Crystal  Symmetry  Case  Method  Remark  Computed band gap [eV]  observed
trigonal Zn2MgTe3  P3m1  lattice fixed to that of MgCd2Te3  GAM  -  0.59  -
Zn3SSeTe  Imm2  -  r²SCAN+SOC  -  1.40  -
cubic Ba3GeN  Pm-3m  lattice fixed to that of Ba3SnN  HSE06  -  0.00  -
AgPt2Zn  I-4m2  on the lattice of RhPt2Zn  HSE03  -  0.00  -
trigonal Ga2PAs  P3m1  -1% biaxial strain parallel to (0001)  HSE06  -  1.76  unstrained GaP0.5As0.5 (alloy, F-43m): band gap = 2.05 eV
orthorhombic Ag2GeS3  Cmc21  -  HSE06  -  1.70  band gap = 2.04 eV (powder, UV-vis diffuse reflectance)
tetragonal Al5ScN6  P-4m2  (110)-plane biaxial strain: +1.6%, cell clamped out of plane  GW (G0W0 from r²SCAN)  -  4.11  -
monoclinic PbSn2Si5  Cm  -  HSE06  -  0.40  -
NaGdSe2  R-3m  -  r²SCAN50  -  4.70  -
orthorhombic WMoZr2Ge4Si4  C222  -  HSE06  -  0.00  -
orthorhombic CdCu2SiS2Se2  Fmm2  at p = 2 GPa  MS2  -  1.06  -
rhombohedral Hg2Mg2S3Se  R3m  -3% biaxial strain parallel to (11-20)  HISS  -  1.45  -
LaBiO4  C2/c  -  MS2  -  1.53  -
tetragonal AlIn2NAs2  I-4m2  -  WC  -  0.00  -
Tl2PdHgBr6  C2/m  on the lattice of Tl2PdHgCl6  PBEsol0  -  2.75  -
cubic AlW  Pm-3m  -  PBEsol  -  0.00  -
rhombohedral SnGeBi2S5  R3m  -  LDA  -  0.00  -
triclinic NbS2IBr  P-1  lattice fixed to that of NbSe2IBr  r²SCAN+SOC  -  1.57  -
famatinite-type Cu3AsSe4  -  +1.5% [110]/[001] shear strain  r2SCAN  -  0.00  unstrained Cu3AsSe4 (I-42m): band gap = 0.88 eV (298 K)
bismuthinite (Bi2S3)  Pnma  -  HSE06+D3  doubtful: the k-points may have missed a band edge, or a crossing of bands  2.12  band gap = 1.25 eV (orthorhombic)
orthorhombic MnW3  Cmmm  -  HISS  -  0.00  -
hcp Ag  P63/mmc  +1.5% shear strain between [11-20] and [0001]  SCC-DFTB (tight binding)  -  0.00  unstrained Ag (Fm-3m): band gap = 0 eV (a metal, no gap)
triclinic V2MnS4  P-1  -  PBEsol  not the ground state  0.00  -
Rb2NaInF6  Fm-3m  -  WC  -  5.48  -